First-principles data

molybdenum antimonide (Mo5Sb4) (I4/m) | MACE-MPA-0 (machine-learned potential) | average volume per atom: 19.3 Å^3/atom
silver indium tin antimonide (Ag4In2SnSb) (Pm) | HSE | average volume per atom: 22.2 Å^3/atom
KMgSbBr2Cl4 (C2) | HSE | average volume per atom: 32.0 Å^3/atom
platinum palladium nickel silicide (PtPd3Ni2Si3) (Amm2), +1.5% biaxial strain in the (001) plane | GGA-PBEsol | average volume per atom: 13.1 Å^3/atom
Ta2NbW8 intermetallic (C2/m), at 6 GPa | r²SCAN | average volume per atom: 16.1 Å^3/atom
C6H4BBrO2 (C2/c), -2.25% biaxial strain in the (001) plane | PET-OMAD-S+D3(BJ) (machine-learned potential) | average volume per atom: 10.9 Å^3/atom [experiment: unstrained C6H4BBrO2 (C2/c): volume 12.09 Å³/atom (120 K, diffraction)]
nickel cobalt germanide (NiCo4Ge2) (R-3m), -1.5% biaxial strain in the (0001) plane | GGA-PBEsol | average volume per atom: 11.5 Å^3/atom
ordered Sn0.4375Ge0.4375Si0.125 (P3m1), -1% biaxial strain in the (10-10) plane | PET-MAD-S 1.6 (machine-learned potential) | average volume per atom: 27.5 Å^3/atom
vanadium antimonide (V3Sb) (Cmcm) | r²SCAN | average volume per atom: 15.2 Å^3/atom [experiment: V3Sb (Pm-3n): volume 15.07 Å³/atom (diffraction)]
calcium lanthanum nitride (CaLaN) (P4/nmm) | optB88-vdW | average volume per atom: 25.9 Å^3/atom
CdO (Fm-3m) | optB88-vdW | average volume per atom: 13.5 Å^3/atom [experiment: volume 12.94 Å³/atom (diffraction)]
CO2 (Pbcn) | r²SCAN+rVV10 | average volume per atom: 13.2 Å^3/atom [experiment: CO2 (Pa-3): volume 14.82 Å³/atom (150 K, diffraction)]
CaOF (C2/m), +2.4% biaxial strain in the (001) plane | SevenNet-0 (machine-learned potential) | average volume per atom: 13.8 Å^3/atom
sodium chromium hydride (Na3CrH6) (C2/m) | PET-OMat-S (machine-learned potential) | average volume per atom: 11.5 Å^3/atom
Zn4SnGeO8 (C2/m) | rigid-ion Morse (force field) | average volume per atom: 10.8 Å^3/atom
TlRbLi2TeSe (Pm), +1.5% biaxial strain in the (001) plane | PET-OMat-S (machine-learned potential) | average volume per atom: 29.8 Å^3/atom
Sc2CF2 (R-3m) | r²SCAN+D3(BJ) | average volume per atom: 13.0 Å^3/atom
Ru6PtNi2 (P-3m1) | HISS | average volume per atom: 12.9 Å^3/atom
K2Li4SbAs (Pmm2) | PBEsol+D3(BJ) | average volume per atom: 22.7 Å^3/atom
TeSO4 (C2/c), at 8 GPa | HSE06+D3 | average volume per atom: 14.0 Å^3/atom
Cd5MgSSe5 (P3m1) | GGA-PBEsol | average volume per atom: 27.3 Å^3/atom
tantalum platinum selenide (TaPt3Se8) (C2/m), -0.8% uniaxial strain along [001] | rVV10 | average volume per atom: 22.8 Å^3/atom
SrAuSn2 (Cmcm) | r²SCAN | average volume per atom: 27.7 Å^3/atom
Ba3CaSe4 (P4/mmm) | HSE | average volume per atom: 34.2 Å^3/atom
VNi2Al intermetallic (P4/mmm), -1% biaxial strain in the (001) plane | MS-PBEl | average volume per atom: 11.7 Å^3/atom
ordered Cs0.5Rb0.5Ag3Te2 (C2/m) | r²SCAN | average volume per atom: 38.0 Å^3/atom
ordered In2BiSe0.5S0.5 (I-4m2) | SevenNet-0 (machine-learned potential) | average volume per atom: 28.0 Å^3/atom
In2Ga3P4Sb (R3m), -4.5% uniaxial strain along [11-20] | r²SCAN | average volume per atom: 23.5 Å^3/atom
niobium nickel germanide (NbNiGe) (Pnma), +1% biaxial strain in the (001) plane | GGA-PBEsol | average volume per atom: 14.1 Å^3/atom
C28H16S2 (P21/c), at 1.5 GPa | HSE06+D3(BJ) | average volume per atom: 9.1 Å^3/atom [experiment: C28H16S2 (P21/c) at ambient pressure: volume 10.14 Å³/atom (113 K, diffraction)]
rubidium lithium cadmium fluoride (Rb2LiCdF6) (Fm-3m), +1% biaxial strain in the (001) plane | r²SCAN | average volume per atom: 14.9 Å^3/atom
cesium thulium sulfide (CsTmS2) (R-3m) | SevenNet-l3i5 (machine-learned potential) | average volume per atom: 28.7 Å^3/atom